DFT results

Formula	Symmetry	observed	Functional	Atomic volume [Å^3/atom]
GeS	No. 160	GeS (Pnma): volume = 20.48 Å³/atom (diffraction)	PW91	20.8